DFT results

Compound  Symmetry  Case  Functional  Result  experimental value
SiGe  Pmma, #51  -3% (100) biaxial strain  rSCAN  energy relative to the unstrained structure 25.11 meV atom⁻¹; ⟨σ_∥⟩ (tension positive) -6.434 GPa  -
TiNbSi4  Amm2, #38  -3% (001) biaxial strain  PBE  volume 14.2 Å³/atom  -
Cr2F5  C2/c, #15  -  PBE  a 8.058 Å; length of lattice vector b 7.517 Å; c 7.209 Å; mass density 3.537 g/cc; mean nearest-neighbour distance 1.940 Å; β (conventional cell) 121.2 degrees  a = 7.773, b = 7.54, c = 7.44 Å (single crystal, 295 K, single-crystal diffraction, on the paper's own axes)
V2OTeI2  Pmm2, #25  -  r²SCAN+rVV10  mass density 6.019 g/cc; mean nearest-neighbour distance 2.527 Å; a 3.854 Å; length of lattice vector b 3.873 Å; c 9.228 Å; average distance from the V site to the atoms in its nearest-neighbour shell 2.341 Å  -